PET-OMAD-S (machine-learned potential) run on Mo2IrRh (P4/mmm) finished: highest zone-centre vibration of the computed cell = 213.8 cm⁻¹, energy of mixing from MoIr and MoRh in the P4/mmm structure = -5.229 meV/atom
rVV10 run on Cu2SnCl6 (R-3) finished: shear modulus (Hill average) = 9.24 GPa, Young's modulus (Hill average) = 24.12 GPa, elastic constant C11 = 46.00 GPa, elastic constant C12 = 18.03 GPa, elastic constant C13 = 8.59 GPa
GGA-PBEsol run on Cd2MnS3 (P6_3mc), +3% biaxial strain in the (11-20) plane (remark: not the ground state) finished: volume = 24.1 Å³ per atom
revTPSS run on AgBaOH (P4/nmm) finished: calculated band gap = 0.00 eV
r²SCAN run on BaMgAg2In (I-4m2) (remark: without LO-TO splitting) finished: top optical phonon = 182 cm⁻¹
HSE run on Mo4CuAl3 (P3m1) finished: density of states within about 0.2 eV of the Fermi level = 0.563 states/eV per atom
GGA-PBEsol run on Co4Al3Si (P4/mmm) finished: bulk modulus = 201 GPa
GGA-PBEsol run on CuAu-type NbIr, -1.5% uniaxial strain along [100] finished: volume = 15.4 Å³ per atom [expt.: unstrained NbIr (P4/mmm): volume 15.65 Å³/atom (diffraction)]
GGA-PBEsol run on BaLaAu2Sn2 (C2/m) finished: calculated band gap = 0.00 eV
EAM (force field) run on TiAgCu4 (F-43m), +4.5% shear strain between [001] and [110] finished: lowest optical phonon at the zone centre (negative if imaginary) = 48.07 cm⁻¹
PBEsol+DMFT run on FePb (Cmmm) finished: largest lasting moment of a d shell in the paramagnet = 2.105 μB, largest instantaneous moment of a d shell = 2.483 μB
PET-OMat-S (machine-learned potential) run on InGa2BP4 (R3m), +0.5% biaxial strain in the (0001) plane finished: volume = 19.9 Å³ per atom
r²SCAN run on zinc-blende BeS, -2% biaxial strain in the (110) plane finished: density = 2.431 g/cm³, mean distance to the nearest neighbour = 2.077 Å, shortest distance from S to its first shell of neighbours = 2.077 Å, longest distance from S to its first shell of neighbours = 2.101 Å, strain normal to the (110) plane = 1.002 % [expt.: unstrained BeS (cubic, F-43m): density 2.36 g/cm³ (298 K)]
r²SCAN run on In3Al3Sb5As (P3m1) finished: energy of formation = -0.26 eV per atom
r²SCAN run on Rh3Zn (Pm-3m) finished: energy of formation = -0.13 eV per atom
HISS run on ZrAu4 (I4/m) finished: volume = 17.9 Å³ per atom
LDA run on PbSnSTe (C2/m) finished: volume = 27.8 Å³ per atom
GGA-PBEsol run on KRb3BrCl3F4 (Amm2) (remark: doubtful) finished: hole mass (harmonic mean over directions) = 2.897 m_e
r²SCAN run on Ga7PSb6 (I-4m2) finished: lattice constant a = 4.271 Å, lattice constant c = 42.20 Å, density = 5.391 g/cm³, mean distance to the nearest neighbour = 2.603 Å
HSE run on CdPtH6 (R-3), on the lattice of PdPtH6 finished: lowest optical phonon at the zone centre (negative if imaginary) = -27.51 cm⁻¹
GGA-PBEsol run on Zr2CdC (P6_3/mmc), on the lattice of Zr2InC finished: resistivity from phonons at 300 K (in the basal plane) = 29.95 μΩ cm, resistivity from phonons at 300 K (along c) = 141.5 μΩ cm, electron-phonon coupling constant λ = 0.611, electrons' mean free path at 300 K = 4.170 nm
r²SCAN run on CsCl-type CsI (Pm-3m), at 1 GPa finished: shear modulus (Hill average) = 9.84 GPa, Young's modulus (Hill average) = 24.80 GPa, elastic constant C11 = 29.87 GPa, elastic constant C12 = 10.84 GPa, elastic constant C44 = 10.07 GPa [expt.: CsI (CsCl type, Pm-3m) at ambient pressure: shear modulus 7.24 GPa (298 K, Hill average of measured single-crystal constants, ultrasonic pulse); CsI (Pm-3m) at ambient pressure: C11 27.37 GPa (single crystal, 4.2 K), C12 6.7 GPa (single crystal, 298 K, adiabatic), C44 6.24 GPa (single crystal, 300 K); CsI (cubic, Pm-3m) at ambient pressure: Young's modulus 18 GPa (293 K, polycrystal average from single-crystal data)]
GGA-PBEsol run on InAl4Sb5 (I-4m2) finished: calculated band gap = 1.00 eV
HSE run on NiAu2Si (I-4m2) finished: calculated band gap = 0.00 eV